Benchmark for Cd2P6O17 (P21/c)

Volume. Calculations give 13.79 Å³/atom with r²SCAN+rVV10 and 14.22 Å³/atom with DFT (r2SCAN). Measurements give 14.00 Å³/atom (diffraction).